At the r2SCAN+rVV10 level, tungstia [I4̄2d] shows an E_f of -2.3 eV atom⁻¹. In experiments on WO3 (P21/c), the formation enthalpy is -842.9 kJ/mol.
At the r²SCAN level, Mo₂CuAl₅ [P4̄m2] shows an E_f of -0.4 eV atom⁻¹.
At the r²SCAN level, NiGaSb [R3̄m] shows an E_f of -0.2 eV atom⁻¹.
According to r2SCAN+rVV10, NaYTe₂ [R3̄m] has an E_f of -1.6 eV atom⁻¹.
According to r2SCAN+rVV10, CdI2-type magnesium diiodide has an E_f of -1.2 eV atom⁻¹. In the lab, it shows a formation enthalpy of -364.1 kJ/mol (quoted from a thermochemical compilation).
At the r²SCAN level, RbAu4Sn5 [P63/mmc] shows an E_f of -0.2 eV atom⁻¹.
At the r2SCAN+rVV10 level, Nb2Sn5 [F222] shows an E_f of -0.1 eV atom⁻¹.
According to r2SCAN+U, LiVMoO6 [Cm] has an E_f of -2.2 eV atom⁻¹.